{"formula": "ZnY₂F₈", "sg": "C2/m, #12", "xc": "HSE06", "density [g/cm³]": 4.461, "mean distance to the nearest neighbour [Å]": 2.075, "lattice constant a [Å]": 9.435, "lattice constant b [Å]": 7.053, "lattice constant c [Å]": 4.644, "β of the conventional cell [°]": 107.8}
{"formula": "Mg₂Cd₃Se₃S₂", "sg": "Cm, #8", "xc": "PBEsol", "density [g/cm³]": 4.416, "mean distance to the nearest neighbour [Å]": 2.516, "lattice constant a [Å]": 13.89, "lattice constant b [Å]": 4.191, "lattice constant c [Å]": 10.22, "β of the conventional cell [°]": 119.8}
{"formula": "SrAgGa", "sg": "Imm2, #44", "xc": "r2SCAN", "density [g/cm³]": 6.035, "mean distance to the nearest neighbour [Å]": 2.888, "lattice constant a [Å]": 4.784, "lattice constant b [Å]": 7.672, "lattice constant c [Å]": 7.953, "mean distance from the Ga site to its 4 nearest neighbours [Å]": 2.743}
{"formula": "LiRbNa₂Se₂", "sg": "P4mm, #99", "xc": "r2SCAN", "density [g/cm³]": 2.933, "mean distance to the nearest neighbour [Å]": 2.785, "lattice constant a [Å]": 4.818, "lattice constant c [Å]": 7.225, "mean distance from the Li site to its 9 nearest neighbours [Å]": 3.606}
{"formula": "V₃Mo", "sg": "Fm3̄m, #225", "xc": "r2SCAN", "density [g/cm³]": 7.491, "mean distance to the nearest neighbour [Å]": 2.616, "lattice constant a [Å]": 6.042, "mean distance from the Mo site to its 8 nearest neighbours [Å]": 2.616}
{"formula": "cubic antiperovskite Sr3GeO", "sg": "Pm-3m", "xc": "r2SCAN", "density [g/cm³]": 4.548, "mean distance to the nearest neighbour [Å]": 2.731, "lattice constant a [Å]": 5.044, "mean distance from the Sr site to its 2 nearest neighbours [Å]": 2.522}
{"formula": "Pb₅Si₃", "sg": "P4̄3m, #215", "xc": "r2SCAN", "density [g/cm³]": 7.110, "mean distance to the nearest neighbour [Å]": 2.749, "lattice constant a [Å]": 6.396, "mean distance from the Pb site to its 4 nearest neighbours [Å]": 2.799}
{"formula": "Li₃TaS₃Te", "sg": "R3m, #160", "xc": "r2SCAN", "density [g/cm³]": 2.985, "mean distance to the nearest neighbour [Å]": 2.389, "lattice constant a [Å]": 9.034, "lattice constant c [Å]": 10.05, "mean distance from the Ta site to its 3 nearest neighbours [Å]": 2.270}
{"formula": "Ag₅Co", "sg": "P4/mmm, #123", "xc": "PBEsol", "density [g/cm³]": 10.58, "mean distance to the nearest neighbour [Å]": 2.740, "lattice constant a [Å]": 2.803, "lattice constant c [Å]": 11.95, "mean distance from the Ag site to its 12 nearest neighbours [Å]": 2.827}
{"formula": "RuCu₃Ni₂", "sg": "P3m1, #156", "xc": "r2SCAN", "density [g/cm³]": 9.655, "mean distance to the nearest neighbour [Å]": 2.495, "lattice constant a [Å]": 2.550, "lattice constant c [Å]": 12.49, "mean distance from the Cu site to its 12 nearest neighbours [Å]": 2.560}
{"formula": "BaCa₃Pd", "sg": "Pm3̄m, #221", "xc": "r2SCAN", "density [g/cm³]": 3.105, "mean distance to the nearest neighbour [Å]": 3.138, "lattice constant a [Å]": 5.796, "mean distance from the Ca site to its 2 nearest neighbours [Å]": 2.898}
{"formula": "Bi₃AsSe₆", "sg": "R3m, #160", "xc": "r2SCAN+D3(BJ)", "density [g/cm³]": 7.133, "mean distance to the nearest neighbour [Å]": 2.831, "lattice constant a [Å]": 4.048, "lattice constant c [Å]": 57.87, "mean distance from the Se site to its first shell of neighbours [Å]": 2.903}
{"formula": "Sc₄MgAg", "sg": "P4/mmm, #123", "xc": "r2SCAN", "density [g/cm³]": 3.753, "mean distance to the nearest neighbour [Å]": 3.092, "lattice constant a [Å]": 3.278, "lattice constant c [Å]": 12.85, "mean distance from the Sc site to its first shell of neighbours [Å]": 3.219}
{"formula": "ScIrSn", "sg": "F-43m", "xc": "r2SCAN", "density [g/cm³]": 9.250, "mean distance to the nearest neighbour [Å]": 2.748, "lattice constant a [Å]": 6.346, "mean distance from the Ir site to its 8 nearest neighbours [Å]": 2.748}
{"formula": "ScAsO₃", "sg": "R3m, #160", "xc": "r2SCAN", "density [g/cm³]": 3.836, "mean distance to the nearest neighbour [Å]": 1.850, "lattice constant a [Å]": 5.748, "lattice constant c [Å]": 7.619, "mean distance from the Sc site to its 6 nearest neighbours [Å]": 2.141}
{"formula": "Zr3V2CN4", "sg": "P3m1", "xc": "PBEsol", "density [g/cm³]": 6.857, "mean distance to the nearest neighbour [Å]": 2.184, "lattice constant a [Å]": 2.978, "lattice constant c [Å]": 13.99, "mean distance from the Zr site to its 6 nearest neighbours [Å]": 2.277}
{"formula": "Ba₂N₂I", "sg": "C2/c, #15", "xc": "r2SCAN", "density [g/cm³]": 5.225, "mean distance to the nearest neighbour [Å]": 2.258, "lattice constant a [Å]": 16.82, "lattice constant b [Å]": 4.467, "lattice constant c [Å]": 7.389, "β of the conventional cell [°]": 100.4}
{"formula": "Nb₂MoPt", "sg": "Fm3̄m, #225", "xc": "r2SCAN", "density [g/cm³]": 11.85, "mean distance to the nearest neighbour [Å]": 2.789, "lattice constant a [Å]": 6.441, "mean distance from the Nb site to its 8 nearest neighbours [Å]": 2.789}
{"formula": "SnHfSSe₃", "sg": "P3m1, #156", "xc": "r2SCAN+D3(BJ)", "density [g/cm³]": 6.294, "mean distance to the nearest neighbour [Å]": 2.647, "lattice constant a [Å]": 3.747, "lattice constant c [Å]": 12.29, "mean distance from the Hf site to its 6 nearest neighbours [Å]": 2.667}
{"formula": "Nb₈Ta₃W", "sg": "C2/m, #12", "xc": "PBEsol", "density [g/cm³]": 11.72, "mean distance to the nearest neighbour [Å]": 2.807, "lattice constant a [Å]": 9.222, "lattice constant b [Å]": 9.211, "lattice constant c [Å]": 5.426, "β of the conventional cell [°]": 115.4}
{"formula": "Cs2MgSiS4", "sg": "I-42m", "xc": "HSE06", "density [g/cm³]": 3.211, "mean distance to the nearest neighbour [Å]": 2.489, "lattice constant a [Å]": 8.361, "lattice constant c [Å]": 6.604, "mean distance from the Cs site to its 14 nearest neighbours [Å]": 3.745}
{"formula": "CaZrPt₂", "sg": "P4/mmm, #123", "xc": "r2SCAN", "density [g/cm³]": 10.66, "mean distance to the nearest neighbour [Å]": 2.898, "lattice constant a [Å]": 3.366, "lattice constant c [Å]": 7.170, "mean distance from the Pt site to its 13 nearest neighbours [Å]": 3.104}
{"formula": "LaAlS2", "sg": "Pmn21", "xc": "HSE06", "density [g/cm³]": 4.427, "mean distance to the nearest neighbour [Å]": 2.540, "lattice constant a [Å]": 3.989, "lattice constant b [Å]": 7.515, "lattice constant c [Å]": 5.756, "mean distance from S to its nearest neighbour [Å]": 2.443}
{"formula": "KTaO3", "sg": "Pm-3m", "case": "+0.75% biaxial strain in the (110) plane", "lab value": "unstrained KTaO3 (cubic perovskite, Pm-3m): density 7.022 g/cm³ (calculated from crystal structure)", "xc": "r2SCAN", "density [g/cm³]": 6.906, "mean distance to the nearest neighbour [Å]": 2.165, "shortest distance from Ta to its first shell of neighbours [Å]": 2.001, "longest distance from Ta to its first shell of neighbours [Å]": 2.013, "strain normal to the (110) plane [%]": -0.489}
{"formula": "Cd₅SSe₂Te₂", "sg": "R3m, #160", "xc": "PBEsol", "density [g/cm³]": 5.628, "mean distance to the nearest neighbour [Å]": 2.637, "lattice constant a [Å]": 4.379, "lattice constant c [Å]": 53.70, "mean distance from the Cd site to its 4 nearest neighbours [Å]": 2.686}
{"formula": "CrB-type YCo", "lab value": "a = 4.106, b = 10.358, c = 3.906 Å (single-crystal and powder diffraction, on the paper's own axes)", "xc": "r2SCAN", "density [g/cm³]": 6.106, "mean distance to the nearest neighbour [Å]": 2.529, "lattice constant a [Å]": 4.124, "lattice constant b [Å]": 10.10, "lattice constant c [Å]": 3.861, "mean distance from the Co site to its 9 nearest neighbours [Å]": 2.788}
{"formula": "ReRh2", "sg": "Immm", "xc": "r2SCAN", "density [g/cm³]": 15.58, "mean distance to the nearest neighbour [Å]": 2.668, "lattice constant a [Å]": 2.693, "lattice constant b [Å]": 3.823, "lattice constant c [Å]": 8.115, "mean distance from the Re site to its 12 nearest neighbours [Å]": 2.696}
{"formula": "Hg₂Sn₄Se₅Te", "sg": "P3m1, #156", "xc": "r2SCAN", "density [g/cm³]": 7.241, "mean distance to the nearest neighbour [Å]": 2.972, "lattice constant a [Å]": 4.263, "lattice constant c [Å]": 20.37, "mean distance from the Hg site to its 6 nearest neighbours [Å]": 2.972}
{"formula": "YNiAl", "sg": "P6̄2m, #189", "lab value": "a = 7.039 Å (single crystal, single-crystal X-ray diffraction)", "xc": "r2SCAN", "density [g/cm³]": 5.356, "mean distance to the nearest neighbour [Å]": 2.680, "lattice constant a [Å]": 6.947, "lattice constant c [Å]": 3.885, "mean distance from the Ni site to its first shell of neighbours [Å]": 2.740}
{"formula": "Sr₃P₂", "sg": "P3̄m1, #164", "lab value": "Sr3P2 (phase not stated): density 2.68 g/cm³", "xc": "PBEsol", "density [g/cm³]": 3.646, "mean distance to the nearest neighbour [Å]": 3.060, "lattice constant a [Å]": 5.090, "lattice constant c [Å]": 6.595, "mean distance from the Sr site to its first shell of neighbours [Å]": 3.132}
{"formula": "MgS", "sg": "F4̄3m, #216", "lab value": "a = 5.62 Å (zincblende); MgS (Fm-3m): density 2.68 g/cm³ (pycnometry)", "xc": "PBEsol", "density [g/cm³]": 2.074, "mean distance to the nearest neighbour [Å]": 2.447, "lattice constant a [Å]": 5.652, "mean distance from the Mg site to its 4 nearest neighbours [Å]": 2.447}
{"formula": "Mo₂Zn₂C", "sg": "P6₃/mmc, #194", "xc": "r2SCAN", "density [g/cm³]": 7.692, "mean distance to the nearest neighbour [Å]": 2.307, "lattice constant a [Å]": 2.993, "lattice constant c [Å]": 18.63, "mean distance from the Zn site to its 10 nearest neighbours [Å]": 2.888}